Simulation summary

PBEsol gives Hf2GeSiO8 (I-4m2) (on the lattice of Hf2SnSiO8) a nearest-neighbor distance averaged over all atoms of 1.800 angstrom and an average of the 4 shortest interatomic distances from the Ge site of 1.785 angstrom.
RPBE gives SrSn<sub>2</sub>Sb<sub>2</sub> (strontium tin antimonide) (P-3m1, No. 164) (remark: doubtful: it includes the strain energy of another functional's geometry) an E<sub>f</sub> of -0.28 eV/atom.
MACE-MPA-0 (machine-learned potential) predicts that ZrVC<sub>2</sub> (zirconium vanadium carbide) (R-3m, No. 166) has an E<sub>f</sub> of -0.58 eV/atom.
optB86b-vdW predicts that Sr<sub>2</sub>FeNbO<sub>6</sub> (strontium iron niobium oxide) (P4/mmm, No. 123) (+4.5% equibiaxial strain in (110)) has a computed band gap of 0.00 eV. Experimentally, unstrained Sr2FeNbO6 (cubic double perovskite, Fm-3m) has a band gap of 2.06 eV.
r2SCAN predicts that Bi<sub>5</sub>Sb<sub>3</sub>S<sub>12</sub> (Pm, No. 6) has an E<sub>f</sub> of -0.38 eV/atom.
PBEsol gives TiO<sub>2</sub> (titanium oxide) (P3<sub>2</sub>21, No. 154) (+2.4% (11-20) biaxial strain, out-of-plane dimension fixed) (remark: doubtful) a conduction-band effective mass of 1.07 mₑ. As measured, unstrained TiO2 (anatase, I41/amd) has an electron mass of 1 m_e (smallest effective mass, slightly oxygen-deficient).
PBE+D3(BJ) predicts that Y2OSeTe (R3m) (on the lattice of Bi2OSeTe) has a computed E<sub>g</sub> (direct) of 1.256 eV.
LDA predicts that Al<sub>2</sub>B<sub>2</sub>N<sub>3</sub>As (P-6m2, No. 187) has an E<sub>f</sub> of -0.32 eV/atom.
PBE predicts that Rb<sub>2</sub>WCl<sub>6</sub> (rubidium tungsten chloride) (Fm-3m, No. 225) (at a pressure of 1.5 GPa) has an atomic volume of 26.7 Å³ per atom. In the lab, Rb2WCl6 (Fm-3m) at ambient pressure shows a volume of 27.42 Å³/atom (293 K, diffraction).
mBJ predicts that Tl<sub>2</sub>PbSnF<sub>6</sub> (thallium lead tin fluoride) (P4/mmm, No. 123) (remark: doubtful) has a conduction-band effective mass of 0.57 mₑ.
rev-vdW-DF2 gives WGeSiO<sub>6</sub> (P2, No. 3) (at a pressure of 3 GPa) a longest W–neighbour distance in the first coordination sphere of 1.838 angstrom and a volumetric strain of -9.975 %.
rVV10 gives SnO (tin oxide) (Pmn2<sub>1</sub>, No. 31) a G<sub>VRH</sub> of 11.90 GPa, an E<sub>Hill</sub> of 29.89 GPa and a ν (Hill average) of 0.256.